crystal, space group, system, theory, computed band gap [eV], experiment
AlGa2P3, I-4m2, +1% equibiaxial strain in (110), HSE06@PBE, 2.1, -
hexagonal zinc telluride, P6_3mc, +0.5% equibiaxial strain in (0001), DFT-PBE, 1.1, "ZnTe (P63mc): band gap = 2.3 eV (nanostructure, micro-photoluminescence of single nanowires at room temperature)"
InAuCu2, F-43m, 4 GPa, PBEsol+D3(BJ), 0.0, -
CoFeB2, Imma, -, DFT-PBE, 0.0, -
GaInSe2, R3m, -, PBE+D3(BJ), 0.3, -
Ga2SnO4, Ama2, -, GLLB-SC, 4.8, -
Li5Cl4Br, Immm, -, PBE0@PBE, 7.7, -
cubic calcium zirconium trioxide, -, -, DFT-PBEsol, 3.3, -